## orthorhombic ordered Ge0.5Si0.5O2 in Cmmm, +0.75% equibiaxial strain in (001)
rigid-ion Morse (force field) results
volume: 9.0 Å³/atom

## trigonal Al3SbAs2 in P3m1
SevenNet-0 (machine-learned potential) results
volume: 25.5 Å³/atom

## TaTi2Si3C6 in P3m1
PET-MAD-S 1.6 (machine-learned potential) results
volume: 11.9 Å³/atom

## 24R-carborundum
PET-MAD-S 1.6 (machine-learned potential) results
volume: 10.4 Å³/atom
expt.: volume = 10.37 Å³/atom (24-layer polytype, diffraction)

## tetragonal hafnium titanium niobium nitride HfTiNbN3 in I4mm, +1.5% equibiaxial strain in (110)
PET-OMat-S (machine-learned potential) results
volume: 11.2 Å³/atom

## PbZnS2 in R-3m
PBE results
volume: 21.4 Å³/atom

## rhombohedral ordered Cd0.2Zn0.8S0.8Te0.2 in R3m, +2% equibiaxial strain in (0001)
Stillinger-Weber (force field) results
volume: 23.1 Å³/atom

## monoclinic titanium vanadium oxide TiVO4 in P21/c
PET-OMat-S (machine-learned potential) results
volume: 10.5 Å³/atom

## monoclinic AsGa3N2Sb2 in Cm
PBEsol results
volume: 18.4 Å³/atom

## trigonal zirconium tungsten aluminum carbide Zr3W3Al2C4 in P3m1
PET-OMat-S (machine-learned potential) results
volume: 13.9 Å³/atom

## PbCuO2 in P4/nmm, -0.8% biaxial strain in the (001) plane
rev-vdW-DF2 results
volume: 15.8 Å³/atom

## trigonal vanadium molybdenum nitride VMoN2 in P-3m1, +2.4% equibiaxial strain in (0001)
MACE-MPA-0 (machine-learned potential) results
volume: 9.8 Å³/atom

## C15 TaCo2 in Fd-3m, [001] axis strained uniaxially by +1.2%
PBE results
volume: 12.8 Å³/atom
expt.: unstrained TaCo2 (Fd-3m): volume = 12.59 Å³/atom (diffraction)

## hexagonal TiMoCo6 intermetallic in P-6m2
EAM (force field) results
volume: 12.4 Å³/atom

## orthorhombic indium gold oxide InAu3O2 in Pmma, [001] axis strained uniaxially by +0.75%
r2SCAN results
volume: 19.3 Å³/atom

## tetragonal Ta (elemental tantalum) in I4/mmm
EAM (force field) results
volume: 17.4 Å³/atom
expt.: Ta (P-421m): volume = 18.34 Å³/atom (diffraction)